[r²SCAN+rVV10] 1T-HfTe2: longitudinal wave velocity v_l = 2.67 km s⁻¹, transverse acoustic velocity = 1.64 km s⁻¹, θ_D = 166 K
[r²SCAN+D4] PdIn (Pm-3m): longitudinal wave velocity v_l = 4.20 km s⁻¹, transverse acoustic velocity = 1.86 km s⁻¹, θ_D = 237 K
[r²SCAN+D3] Cs2CuCl4 (Pnma): longitudinal wave velocity v_l = 2.58 km s⁻¹, transverse acoustic velocity = 1.28 km s⁻¹, θ_D = 132 K
[r²SCAN+D3] rock-salt LaN (Fm-3m, #225): longitudinal wave velocity v_l = 5.82 km s⁻¹, transverse acoustic velocity = 3.27 km s⁻¹, θ_D = 410 K [experimental value: Debye temperature 300 K (calorimetric)]
[revPBE+D3] filled skutterudite Fe4LaSb12: longitudinal wave velocity v_l = 4.77 km s⁻¹, transverse acoustic velocity = 2.80 km s⁻¹, θ_D = 329 K [experimental value: longitudinal speed of sound 4.6 km/s (skutterudite, 298 K, 99% dense), transverse speed of sound 2.71 km/s (skutterudite, 298 K, 99% dense), Debye temperature 314 K (polycrystal, calorimetric, relaxation calorimetry)]
[GGA-PBE] chalcopyrite InCuS2 (I-42d, #122): longitudinal wave velocity v_l = 4.63 km s⁻¹, transverse acoustic velocity = 2.36 km s⁻¹, θ_D = 279 K [experimental value: Debye temperature 264 K (chalcopyrite)]
[PBE+D3] NaBrO3 (P213, #198): longitudinal wave velocity v_l = 4.05 km s⁻¹, transverse acoustic velocity = 2.33 km s⁻¹, θ_D = 311 K [experimental value: longitudinal speed of sound 3.945 km/s (cubic, single crystal, 300 K, Hill average of single-crystal constants, adiabatic, ultrasonic pulse), transverse speed of sound 2.235 km/s (cubic, single crystal, 298 K, Hill average of single-crystal constants, adiabatic, ultrasonic pulse), Debye temperature 247 K]
[optB86b-vdW] hexagonal close-packed Lu: longitudinal wave velocity v_l = 3.04 km s⁻¹, transverse acoustic velocity = 1.82 km s⁻¹, θ_D = 198 K [experimental value: longitudinal speed of sound 2.765 km/s (293 K), transverse speed of sound 1.574 km/s (293 K), Debye temperature 183.2 K (calorimetric, at 0 K)]